| Formula | Space group | System | Method | Remark | Result | measured |
|---|---|---|---|---|---|---|
| PbSnBa2O6 | C2/m | [100] axis strained by +2%, remaining dimensions unchanged | DFT-HSE06 | - | calculated smallest direct gap 1.210 eV; energy relative to the unstrained cell 4.359 meV/atom; uniaxial stress, positive in tension 4.621 GPa | - |
| Zn5BeSe6 | P3m1 | - | DFT-r2SCAN | - | mean electron mass 0.15 m_e | - |
| Hg4MgSe4Te | I-4m2 | - | DFT-HSE06 | - | calculated band gap 0.2 eV | - |
| MgS2 | Pa-3 | - | M08-HX | - | calculated smallest direct gap 6.200 eV | - |
| Cu3Au | R-3m | - | MACE-MPA-0 (machine-learned potential) | - | volume 14 Å³/atom | Cu3Au (Pm-3m): volume 13.08 Å³/atom (diffraction) |
| hexagonal FeGe | - | -1.5% isotropic strain within the (10-10) plane | DFT-r2SCAN | without LO-TO splitting | top optical phonon 313 cm-1 | unstrained FeGe (cubic B20, P213): highest zone-centre phonon 290 cm⁻¹ (single crystal, far-infrared reflectivity) |
| Zn2CdSe2Te | Cmc2_1 | - | PET-OMAD-S+D3(BJ) (machine-learned potential) | - | volume 25 Å³/atom | - |
| AlIn4As3Sb2 | Imm2 | - | DFT-PBEsol | - | shear modulus (Hill average) 25.06 GPa; Young's modulus (Hill average) 64.80 GPa; Poisson's ratio (Hill average) 0.293; Vickers hardness (empirical estimate) 3.784 GPa; longitudinal speed of sound in a polycrystal 3.991 km/s; transverse speed of sound in a polycrystal 2.160 km/s | - |